Computed values

## Nb3Ta3PtAl [#146]
SevenNet-l3i5 (machine-learned potential) results
shear modulus (Hill average): 46.91 GPa
Young's modulus (Hill average): 130.1 GPa
elastic constant C11: 251.4 GPa
elastic constant C12: 157.7 GPa
elastic constant C13: 167.6 GPa
elastic constant C33: 242.3 GPa

## zircon-type thorium germanate, -1% uniaxial strain along [100]
r2SCAN+rVV10 results
volume: 14.2 Å³ per atom
lab value: unstrained ThGeO4 (I41/amd): volume = 14.24 Å³/atom (diffraction)

## niobium pentoxide (Nb2O5) [#65], +1% uniaxial strain along [001]
PET-OMAD-S (machine-learned potential) results
volume: 13.9 Å³ per atom
lab value: unstrained Nb2O5 (C2/c): volume = 11.91 Å³/atom (diffraction)

## AuTlH4 [#65]
optB88-vdW results
density of states within about 0.2 eV of the Fermi level: 0.083 states/eV per atom

## AlBN2 [#156]
GW (G0W0 from PBE) results
computed smallest direct gap: 6.652 eV

## wurtzite cadmium selenide
SevenNet-l3i5 (machine-learned potential) results
lowest optical phonon at the zone centre (negative if imaginary): 33.79 cm⁻¹

## NbMoSe4 [P-6m2], +0.75% biaxial strain in the (0001) plane
rev-vdW-DF2 results
strain normal to the (0001) plane: -0.317 %

## EuCuIn4 [#63]
PBE+U results
volume: 24.7 Å³ per atom
lab value: volume = 23.38 Å³/atom (diffraction)

## FeBi2SnO6 [#8]
DFT-LDA results
remark: not the ground state
density of states within about 0.2 eV of the Fermi level: 0.353 states/eV per atom
spin polarisation near the Fermi level: -83.14 %
largest spin moment on one atom: 3.802 μB

## hexagonal rubidium magnesium fluoride [#194], +1.2% biaxial strain in the (0001) plane
DFT (PBE) results
computed smallest direct gap: 6.888 eV

## strontium titanate (SrTiO3) [#74], -2.4% biaxial strain in the (001) plane
DFT-LDA results
volume: 11.1 Å³ per atom
lab value: unstrained SrTiO3 (Pm-3m): volume = 11.91 Å³/atom (diffraction)

## dicesium trisulfide (Cs2S3) [#36], +1% biaxial strain in the (010) plane
DFT (PBEsol) results
lowest optical phonon at the zone centre (negative if imaginary): 30.79 cm⁻¹

## cubic perovskite barium stannate, started as R3m
MACE-MPA-0 (machine-learned potential) results
formation energy: -2.33 eV per atom

## CsScF4 [I-4m2]
DFT-LDA results
electron effective mass: 2.57 electron masses

## KAuS [#63], -2.4% uniaxial strain along [001]
r2SCAN meta-GGA results
hole mass (harmonic mean over directions): 0.916 m_e

## MoSSe [P3m1]
r2SCAN+D3(BJ) results
formation energy: -0.89 eV per atom

## Mg3Cu2O5 [#71]
DFT (PBE) results
computed band gap: 0.00 eV

## molybdenum phosphide (MoP) [#194]
SCAN results
density of states within about 0.4 eV of the Fermi level: 0.409 states/eV per atom

## cubic tin telluride
SevenNet-l3i5 (machine-learned potential) results
remark: doubtful: it includes the strain energy of another functional's geometry
formation energy: -0.29 eV per atom
lab value: formation enthalpy = -61.9 kJ/mol (298.15 K)

## Hf3P2S3 [#189], +3.6% uniaxial strain along [11-20]
DFT (PBEsol) results
lattice constant a: 7.015 Å
lattice constant c: 3.479 Å
density: 7.586 g/cm³
mean distance to the nearest neighbour: 2.535 Å
shortest distance from P to its first shell of neighbours: 2.756 Å
longest distance from P to its first shell of neighbours: 2.823 Å

## CdZnSeTe [#25]
PBE+D3(BJ) results
volume: 28.6 Å³ per atom

## WVAs2Cl2 [#187], at 2 GPa
PBE+D3(BJ) results
lattice constant a: 2.952 Å
lattice constant c: 13.36 Å
density: 7.499 g/cm³
mean distance to the nearest neighbour: 2.537 Å
shortest distance from Cl to its first shell of neighbours: 2.518 Å
longest distance from Cl to its first shell of neighbours: 2.518 Å

## TiTa2V5C4 [#156], -4.5% biaxial strain in the (0001) plane
DFT (PBEsol) results
computed band gap: 0.00 eV

## CsKSnCl6 [#129]
DFT-LDA results
remark: doubtful: it includes the strain energy of another functional's geometry
energy relative to the F-43m order: -4.237 meV/atom

## YPdIn [F-43m]
PET-MAD-S 1.6 (machine-learned potential) results
bulk modulus: 76 GPa

## Mg2SnTiO6 [Pmm2]
r2SCAN meta-GGA results
computed smallest direct gap: 2.917 eV

## Ga4PAsSb2 [#8], +0.8% biaxial strain in the (001) plane
DFT (PBEsol) results
energy relative to the unstrained cell: 1.142 meV/atom
mean in-plane stress, positive in tension: 0.916 GPa

## CrP [P63/mmc]
DFT (PBEsol) results
density of states within about 0.2 eV of the Fermi level: 0.606 states/eV per atom
mean Fermi velocity: 3.528 10⁵ m/s

## 2H graphite (carbon), -0.5% biaxial strain in the (0001) plane
r2SCAN+rVV10 results
remark: without LO-TO splitting
highest zone-center phonon: 1631 cm⁻¹
lab value: unstrained C (hexagonal graphite, P63/mmc): highest zone-centre phonon = 1588 cm⁻¹ (infrared spectroscopy)

## TiCoSi [#189], -3% uniaxial strain along [1-100]
DFT (PBE) results
mean transverse strain: 0.884 %

## Ga5PAs3Sb [#8]
PET-MAD-S 1.6 (machine-learned potential) results
shear modulus (Hill average): 40.30 GPa
Young's modulus (Hill average): 99.46 GPa
Poisson's ratio (Hill average): 0.234
Vickers hardness (empirical estimate): 6.086 GPa
longitudinal speed of sound in a polycrystal: 4.743 km/s
transverse speed of sound in a polycrystal: 2.795 km/s

## LaYAl2O6 [#155]
HSE06 hybrid DFT results
computed smallest direct gap: 6.252 eV